| compound | space group | system | theory | volume [Å³/atom] | measured |
|---|---|---|---|---|---|
| Fe2S3 | R-3c | -1.5% uniaxial strain along [0001] | PET-MAD-S 1.6 (machine-learned potential) | 13.4 | - |
| PbGeTi2O6 | I4mm | -3% biaxial strain in the (001) plane | PET-OMat-S (machine-learned potential) | 13.8 | - |
| barium vanadium selenide BaVSe₃ | P6₃/mmc | no spin | LDA | 22.8 | BaVSe3 (P63/mmc): volume 24.87 Å³/atom (diffraction) |
| HCdOBr | P63mc | - | GGA-PBEsol | 16.0 | - |